Computed values

Compound, Space group, System, Method, Remark, Calculated electronic band gap [eV], measured
RhPtGe (rhodium platinum germanide), #216, "(110)-oriented surface, 10.1 Å thick layer", HSE06, -, 0.00, -
Ag3AsO4, #218, -, vdW-DF3-opt1, -, 0.00, "optical gap 1.55 eV (from a Tauc plot for direct transitions, at an unstated temperature, by diffuse reflectance, on a powder)"
Sc3HfPd4, R-3m, "(11-20) surface, 6.9 Å film", GGA-PBEsol, -, 0.00, -
Na4Ag2I5Cl, C2/m, -, HSE06, -, 3.26, -
Ti4SiBi2, #140, -, HSEsol, -, 0.00, -
RhTeCl, #12, "2D slab, N = 3 layers", HSE06+D3(BJ), -, 1.81, "bulk RhTeCl (C2/m): band gap 0.7 eV (295 K, transmission EELS excitation onset)"
Ru3Al2B2, Cmmm, -, HSE06, -, 0.00, -
Ti2I5Br, Amm2, -, PBEsol+SOC, doubtful: the gap is so narrow that the bands may be crossed or inverted, 0.03, -
Hf2FeCu intermetallic, #225, "(110)-oriented surface, 4.5 Å thick layer", r²SCAN, -, 0.00, -
BeZnS2, Cm, "(11-20) surface, 3.6 Å film", HSE06, -, 4.89, -
Ra2Sn, Fm-3m, "(111) surface, 4.9 Å film", HSEsol, -, 0.20, -
WRu6Al5, Cmmm, "(010) surface, 6.3 Å film", HSE06, -, 0.00, -